Simulation summary

Al3Ga3N2As4 (P3m1); MACE-MPA-0 (machine-learned potential); shear modulus (VRH average): 21.64 GPa; Young's modulus E in the Hill approximation: 59.34 GPa; stiffness matrix element C11: 91.32 GPa; stiffness matrix element C12: 67.14 GPa; stiffness matrix element C13: 54.60 GPa; stiffness matrix element C33: 169.8 GPa
AlRh2Mg (P4/mmm); HSE06; minimum optical phonon frequency ω_min at the Γ point (imaginary modes negative): 140.6 1/cm
AlCuIr2 (P4mm); r2SCAN; density: 14.91 g/cm3; mean nearest-neighbour distance: 2.513 Å; lattice parameter along the a axis: 2.902 Å; unit-cell edge length c: 6.281 Å; mean bond length between the Ir site and its 13 nearest neighbours: 2.754 Å
Mo2WNbTa2 (Cmmm); rev-vdW-DF2; computed E_g: 0.00 eV
Zr2Ti2PdPt3Si4 (Fmm2); HSE06; computed E_g: 1.49 eV
Sn2SeTe (Pmmn); r2SCAN; volume per atom: 29.8 Å3/atom
TaFeF6 (Fm-3m), uniaxial strain ∥ [001]: -1%; r2SCAN; net spin moment: 0.38 μ_B/atom
Fe4Cr (I4/mmm); rVV10 (remark: doubtful: it includes the strain energy of another functional's geometry); E_f: 0.05 eV/atom
InPd2Au3 (P-6m2); PET-OMat-S (machine-learned potential); volume per atom: 17.8 Å3/atom
Sb2Ga2PAs3 (Pmm2); r2SCAN; density of electronic states g(E) within roughly 0.2 eV on either side of the Fermi level: 0.432 states/eV per atom
ZnHgSTe (I212121), under uniaxial strain of +1.5% in the [001] direction, other dimensions fixed; DD-r2SCANH; computed E_g: 1.18 eV
NaCdPSe4 (I-4); mBJ; computed E_g: 2.79 eV
CdGeTeO6 (P312); PBEsol; computed E_g: 1.88 eV
PdPtCo2 (P4/mmm); SevenNet-0 (machine-learned potential); shear modulus (VRH average): 65.53 GPa; Young's modulus E in the Hill approximation: 176.4 GPa; stiffness matrix element C11: 235.5 GPa; stiffness matrix element C12: 171.0 GPa; stiffness matrix element C13: 163.0 GPa; stiffness matrix element C33: 258.2 GPa
In3Ir2 (P-3m1); MACE-MPA-0 (machine-learned potential); stiffness matrix element C44: 48.01 GPa; Poisson's ratio (Voigt–Reuss–Hill average): 0.325; longitudinal wave velocity of the polycrystalline aggregate: 3.879 km s⁻¹; polycrystalline transverse sound velocity: 1.977 km s⁻¹; Debye temperature from elastic constants: 242.8 K
Na2K4PSb (P-6m2); HSE06; minimum optical phonon frequency ω_min at the Γ point (imaginary modes negative): 54.78 1/cm
ReB3 (R-3m); LDA; computed E_g: 0.00 eV
PbRa2BaF8 (P4/mmm); TASK; electron effective mass: 1.47 mₑ
MnSi (Pm-3m); N12-SX; density of electronic states g(E) within roughly 0.2 eV on either side of the Fermi level: 0.675 states/eV per atom; average Fermi velocity: 5.941 10⁵ m/s
β-Sn (I41/amd), uniaxial strain ∥ [100]: +1%; optB88-vdW; minimum optical phonon frequency ω_min at the Γ point (imaginary modes negative): 39.96 1/cm
MoSnTe4 (Pmmn); r2SCAN+rVV10 (remark: without LO-TO splitting); highest phonon wavenumber at q = 0 (without LO–TO splitting): 221 1/cm
Hf2ZrSe6 (Cm); mBEEF; volume per atom: 26.3 Å3/atom
CaSrO4 (C2), +1.5% (001) biaxial strain; r2SCAN; strain energy per atom: 2.512 meV per atom; mean in-plane stress σ_∥ (positive = tensile): 2.091 GPa
MgCa2Se3 (P-3m1); PBEsol; low-frequency dielectric constant: 13.5
ZnPd3Mg2 (P4/mmm); PBEsol; K_0: 120 GPa
PdRb2O2 (Immm); PBEsol+DMFT; largest persistent d-electron local moment in the paramagnet: 0.030 μB; largest equal-time local magnetic moment of any d shell: 0.834 μB
Mg3BN3 (P4/mmm); OFR2 (remark: doubtful); hole eff. mass (directional harmonic avg.): 0.771 mₑ
orthorhombic NiGe (Pnma); r2SCAN+rVV10; volume per atom: 13.1 Å3/atom [experiment: volume = 13.40 Å³/atom (diffraction)]
CoV (P4/mmm); PBEsol; density of electronic states g(E) within roughly 0.4 eV on either side of the Fermi level: 1.181 states/eV per atom
NaH3N3C3O3Cl (R3m); GW (G0W0 from HSE06); computed E_g: 8.98 eV
Zn2P2O7 (C2/c); HSE06; computed minimum direct energy gap: 5.955 eV
NiSc2As (Amm2), -3% (001) biaxial strain; PBEsol+DMFT; largest persistent d-electron local moment in the paramagnet: 0.050 μB; largest equal-time local magnetic moment of any d shell: 1.017 μB; quasiparticle mass enhancement factor m*/m_b: 1.070